Computed values

When 1T-hafnium disulfide [P-3m1] (under +3.38% shear between [1-100] and [0001]) is calculated with PBE+D3(BJ), the lowest optical phonon at the zone centre (negative if imaginary) is 150.5 cm⁻¹, the mean electronic relative permittivity is 9.043 and the long-wavelength refractive index (mean over directions) is 3.007. When unstrained HfS2 (P-3m1) is measured, the electronic permittivity is 6.2 (in the basal plane) and the refractive index is 2.49. We ran LDA on Ta2VC3 [Immm] (+1.5% biaxial strain in the (100) plane, other dimensions held) and found that its mean distance to the nearest neighbour is 2.155 Å, its shortest distance from Ta to its first shell of neighbours is 2.165 Å and its longest distance from Ta to its first shell of neighbours is 2.218 Å. We ran PBEsol on ordered Hf<sub>0.5</sub>Zr<sub>0.5</sub>N [P4/mmm] and found that its bulk modulus is 281 GPa. When Sn3Si5 [Pmm2] is calculated with PET-OMat-S (machine-learned potential), the formation energy is 0.2 eV per atom.